DFT results

PBE predicts that tetragonal NbO4Ti in I-4m2 has an atomic volume of 12.6 Å^3/atom.
PBEsol gives NaLiNb2O6 in R3 (-0.75% biaxial strain in the (11-20) plane) an atomic volume of 11.2 Å^3/atom.
LDA predicts that ZrW2Mo in P2/m (at 10 GPa) has an atomic volume of 15.7 Å^3/atom.
BLYP predicts that tetragonal Cd2SeTe in P-4m2 has an atomic volume of 35.0 Å^3/atom.
PBE gives cubic Fe5O8Zn in F-43m (-1.2% [110] uniaxial strain) an atomic volume of 10.8 Å^3/atom.
PET-OMAD-S (machine-learned potential) gives monoclinic HfN4TiZr2 in P2/m ((001)-plane biaxial strain: +2.4%) an atomic volume of 11.4 Å^3/atom.
r2SCAN predicts that trigonal As2GaIn in P3m1 has an atomic volume of 25.6 Å^3/atom.
PBEsol predicts that ZrTiSe4 in P-4m2 has an atomic volume of 21.9 Å^3/atom. As measured, ZrTiSe4 (P2/m) has a volume of 23.13 Å³/atom (diffraction).
rSCAN gives monoclinic GeO4Si in P2_1 an atomic volume of 15.3 Å^3/atom.
PBE predicts that orthorhombic cobalt(II) oxide in Cmc2_1 has an atomic volume of 11.4 Å^3/atom. In experiments on CoO (Fm-3m), the volume is 9.65 Å³/atom (diffraction).
PBEsol predicts that cubic AgCoCuSn in F-43m has an atomic volume of 14.7 Å^3/atom.
PBE+U predicts that tetragonal FeO6SbTi in P4_2nm has an atomic volume of 11.2 Å^3/atom.
PBE gives tetragonal magnesium titanate in P4mm an atomic volume of 12.9 Å^3/atom. Experiment gives MgTiO3 (R-3) a volume of 10.26 Å³/atom (diffraction).
rVV10 gives orthorhombic H6NbScZr2 in Amm2 (external pressure of 1.5 GPa) an atomic volume of 10.3 Å^3/atom.
PET-MAD-S 1.6 (machine-learned potential) gives rh-indium oxide an atomic volume of 12.7 Å^3/atom. Measurements on it find a volume of 12.61 Å³/atom (diffraction).
revPBE predicts that CuTe in P63/mmc has an atomic volume of 26.6 Å^3/atom. When CuTe (Pmmn) is measured, the volume is 21.37 Å³/atom (diffraction).